{"formula": "Ga3Nb3N8", "sg": "Pm", "xc": "HSE06@PBE", "theoretical energy gap [eV]": 3.0}
{"formula": "VAlO₄", "sg": "P6₃mc, hexagonal", "xc": "HSE03", "theoretical energy gap [eV]": 4.5}
{"formula": "MoSSe", "sg": "P6̄m2, hexagonal", "experiment": "MoSSe (P3m1): optical gap = 1.78 eV (film, 1 layer, 0 K, photoluminescence of the neutral exciton)", "xc": "GW (G₀W₀@PBE)", "theoretical energy gap [eV]": 1.1}
{"formula": "trigonal Ge₂Sb₂Te₅", "experiment": "optical gap = 0.5 eV (hexagonal)", "xc": "LDA (VWN)", "theoretical energy gap [eV]": 0.3}
{"formula": "Hg₂NBr", "sg": "R3m, rhombohedral", "case": "external pressure of 2 GPa", "xc": "HSEsol", "theoretical energy gap [eV]": 0.0}
{"formula": "SnCl₄", "sg": "P2/c, monoclinic", "xc": "HSE06 hybrid DFT", "theoretical energy gap [eV]": 3.6}
{"formula": "Co₆MoAl", "sg": "P4/mmm, tetragonal", "xc": "DFT-LDA", "theoretical energy gap [eV]": 0.0}
{"formula": "Cu₃Ag₂", "sg": "R3̄m, rhombohedral", "case": "shear strain of +1.12% between the [11̄00] and [0001] directions", "xc": "r2SCAN meta-GGA", "theoretical energy gap [eV]": 0.0}